Experiment gives K2ZnSe2 (Ibam) a band gap of 3.4 eV (powder, diffuse reflectance). K2ZnSe2 in Ibam was studied in r²SCAN+rVV10, where its theoretical band gap equals 2.80 eV.
La7BiTi8Sb8O48 in P312 was studied in HSE, where its theoretical band gap equals 4.07 eV.
Within HSE, Ba3HSi5B7O24 in P1, triclinic is found to have a theoretical band gap of 6.24 eV.
TiGe2O6 in Pnnm, orthorhombic was studied in HSE, where its theoretical band gap equals 3.05 eV.
praseodymium protactinium oxide (PrPaO4) in C2/m, monoclinic was studied in HSE (remark: 4f levels left out), where its theoretical band gap equals 4.65 eV.
ordered Mg3As0.5P1.5 in Ia-3, cubic was studied in HSE, where its theoretical band gap equals 2.24 eV.
Within r²SCAN, strontium silver phosphide (Sr2AgP) in R-3m, rhombohedral is found to have a theoretical band gap of 0.80 eV.
Within HSE, AgCr2F7 in C2/c is found to have a theoretical band gap of 4.25 eV.
Within HSE, MnAsO4 in P2_1/c, monoclinic is found to have a theoretical band gap of 3.11 eV.
Within HSE, TaFeRuAl in F-43m is found to have a theoretical band gap of 1.18 eV.
ordered Ge0.1Si0.9 in I-4, tetragonal was studied in HSE, where its theoretical band gap equals 1.11 eV.
Mg7CdO8 in P4/mmm was studied in evGW0, where its theoretical band gap equals 4.60 eV.
Sr7Ru12O36(O2)2 in C2/m, monoclinic was studied in HSE, where its theoretical band gap equals 1.71 eV.
Within r²SCAN, lithium lanthanum titanium oxide (LiLaTiO4) in P4/nmm, tetragonal is found to have a theoretical band gap of 2.84 eV.
Within r²SCAN, silver titanium tin telluride (Ag4TiSn3Te8) in R-3m, rhombohedral is found to have a theoretical band gap of 0.00 eV.
Within HSE, MgPdSe2 in P42/mmc is found to have a theoretical band gap of 1.19 eV.
CaCuN in P42/mmc was studied in r²SCAN, where its theoretical band gap equals 0.48 eV.
PbAs2O6 in P-31m was studied in HSE, where its theoretical band gap equals 4.03 eV.
lithium strontium bismuth telluride (LiSr7Bi3Te3) in R3, rhombohedral was studied in HSE, where its theoretical band gap equals 1.73 eV.
Within HSE, cadmium scandium telluride (CdSc2Te4) in Fd-3m, cubic is found to have a theoretical band gap of 0.52 eV.
Ni8OSe15 in P1, triclinic was studied in HSEsol, where its theoretical band gap equals 1.39 eV.
In experiments on LaBr3 (P63/m), the band gap is 5.9 eV. Within r²SCAN+rVV10, hexagonal LaBr3 in P63/m is found to have a theoretical band gap of 3.61 eV.
Within HSE, potassium thallium selenide (K3TlSe2) in I-42d, tetragonal is found to have a theoretical band gap of 2.38 eV.
PbWTe3 in P-1 was studied in r²SCAN+rVV10, where its theoretical band gap equals 0.00 eV.